DFT results

## NaBiS₂ [#43], (100) surface plane, slab thickness = 10.2 Å
HSE06@PBE results
computed Eg^dir: 1.654 eV
expt.: NaBiS2 (alloy, Fm-3m): band gap 1.4 eV (nanostructure, optical absorption)

## In₂TeSe [#160], 2D slab, 2-layer stack
PET-OMAD-S+D3(BJ) (machine-learned potential) results
cleaving energy: 0.50 J m-2

## HfZrO₄ [#88]
LDA results
computed widest gap in the density of states around EF: 4.190 eV
computed ε(lowest unoccupied) − ε(highest occupied): 4.190 eV

## LuNi₂B₂C [#139], (100) surface plane, slab thickness = 5.1 Å
r2SCAN results
electronic DOS in a window of about ±0.2 eV centered on the Fermi energy: 0.470 states/eV per atom

## Ga4Te3S [P3m1], neutral Te-on-S antisite, under -2% of biaxial strain in the (0001) plane, 32-atom cell, from the pure elements
PBE+D3(BJ) results
energy of formation: 0.57 eV

## Sr₂Pd₄As₂SbP [#99], neutral arsenic antisite on the palladium site (AsPd) (next to 2 As and 2 P), vs. pure elements, 30 atoms/cell
LAK results
remark: doubtful: it includes the strain energy of another functional's geometry
energy of formation: 2.05 eV

## CaHfIrZn [F-43m], (110) surface, 9.4 Å film
RPBE results
workfunction: 2.14 eV

## Ni₂H [#166]
LDA results
magnetization M: 0.10 μ_B/atom

## PtNi₂ [#10], (001) surface plane, slab thickness = 18.8 Å
PBEsol results
workfunction: 5.39 eV

## ZrTi2Si3O12 [P1]
SCAN results
remark: doubtful: it includes the strain energy of another functional's geometry
energy relative to the composition-weighted average of TiSiO₄ and ZrSiO₄ in their P2 forms: 0.374 meV per atom

## Mg3STe2 [P3m1]
PBE+D4 results
computed Eg^dir: 1.537 eV

## 2H-SnS2 [P-3m1]
optB88-vdW results
atomic volume: 23.6 Å^3/atom

## HfSn₃Si₂Ge₂O₁₆ [#25]
PBEsol results
atomic volume: 10.4 Å^3/atom

## GeSiO₄ [#4]
HSE06@PBE results
computed widest gap in the density of states around EF: 6.104 eV
computed ε(lowest unoccupied) − ε(highest occupied): 6.104 eV

## monoclinic AlGaO₃ [#12], (100) surface plane, slab thickness = 17.7 Å
HSE06@PBE results
computed energy band gap: 5.04 eV
expt.: AlGaO3 (alloy, R-3c): band gap 6.45 eV (film, XPS energy-loss onset)

## Cs₄RbF₅ [#12], (010) surface plane, slab thickness = 6.4 Å
HSE06@PBE results
conduction band minimum below the vacuum level: 0.87 eV